Calculated properties

At the r2SCAN+rVV10 level, Ba4Al3Si5 [P-6m2] shows an enthalpy of formation of -0.47 eV per atom. According to r2SCAN, kesterite Cu2CdGeSe4 has an enthalpy of formation of -0.40 eV per atom. At the r2SCAN+rVV10 level, AgScSe2 [R3m] shows an enthalpy of formation of -1.26 eV per atom. According to r2SCAN+rVV10, coloradoite (HgTe) has an enthalpy of formation of -0.17 eV per atom. Experiment gives HgTe (F-43m) a formation enthalpy of -7.6 kcal/mol (298 K). At the LDA level, Sc4HfN4 [R-3m] shows an enthalpy of formation of -2.06 eV per atom. At the r2SCAN level, Pd13Ge2 [C2/m] shows an enthalpy of formation of -0.21 eV per atom. At the PBEsol level, YGe3 [Cmcm] shows an enthalpy of formation of -0.54 eV per atom. At the PBEsol level, Ti3Al [P63/mmc] shows an enthalpy of formation of -0.28 eV per atom. Measurements on Ti3Al (P63/mmc) find a formation enthalpy of -96 kJ/mol, or -0.25 eV/atom. At the r2SCAN level, Rb2SrZn2O4 [C2/m] shows an enthalpy of formation of -1.83 eV per atom. At the r2SCAN level, Cu2InGaTe4 [I-4] shows an enthalpy of formation of -0.35 eV per atom. At the HSEsol level, SrMg7Cd8Te8Se8 [P1] shows an enthalpy of formation of -0.96 eV per atom. At the r2SCAN level, SrCu11 [I41/amd] shows an enthalpy of formation of -0.01 eV per atom. According to r2SCAN+rVV10, BiCdO3 [R3] has an enthalpy of formation of -1.21 eV per atom. At the r2SCAN+rVV10 level, Ag3InF7 [Cm] shows an enthalpy of formation of -1.80 eV per atom. According to r2SCAN, SmFe2Co2B [Cmm2] has an enthalpy of formation of -0.18 eV per atom. According to r2SCAN, antiperovskite Mn3InN [Pm-3m] has an enthalpy of formation of -0.34 eV per atom. According to r2SCAN, Mo4N3 [P63/mmc] has an enthalpy of formation of -0.43 eV per atom. According to r2SCANh, B20 CoSi has an enthalpy of formation of -0.37 eV per atom. When it is measured, the formation enthalpy is -24 kcal/mol (FeSi type). According to r2SCAN, MoMn16Rh15Si16 [Cm] has an enthalpy of formation of -0.67 eV per atom. According to r2SCAN, antifluorite Mg2Sn [Fm-3m] has an enthalpy of formation of -0.26 eV per atom. In the lab, Mg2Sn (Fm-3m) shows a formation enthalpy of -76.57 kJ/mol. At the rev-vdW-DF2 level, ScCl [R-3m] shows an enthalpy of formation of -1.58 eV per atom. According to r2SCAN+rVV10, Cs4KLiGa2F12 [R-3m] has an enthalpy of formation of -3.14 eV per atom. According to r2SCAN, V3Ru4Si [R-3m] has an enthalpy of formation of -0.49 eV per atom. According to r2SCAN+rVV10, Na2Hf(OH)6 [R-3] has an enthalpy of formation of -1.80 eV per atom. According to r2SCAN, CaHfN2 [R-3m] (spin polarization neglected) has an enthalpy of formation of -1.82 eV per atom. At the r2SCAN level, Ca2BiO2(AsO4) [Cmc21] shows an enthalpy of formation of -2.31 eV per atom. At the r2SCAN+rVV10 level, AgVP2Se6 [P1] shows an enthalpy of formation of -0.38 eV per atom. At the HSE06+D3 level, stannite-type Cu2ZnGeS4 shows an enthalpy of formation of -0.57 eV per atom. At the r2SCAN+rVV10 level, Ba3Pd2As3 [Cmcm] shows an enthalpy of formation of -1.10 eV per atom. At the r2SCAN level, Sc16Cu32Ga15Al [Im-3m] (spin polarization neglected) shows an enthalpy of formation of -0.40 eV per atom. According to r2SCAN+rVV10, KAgBi2O4 [C2] has an enthalpy of formation of -1.17 eV per atom. At the r2SCAN+rVV10 level, Rb3InBi2 [Ibam] shows an enthalpy of formation of -0.48 eV per atom.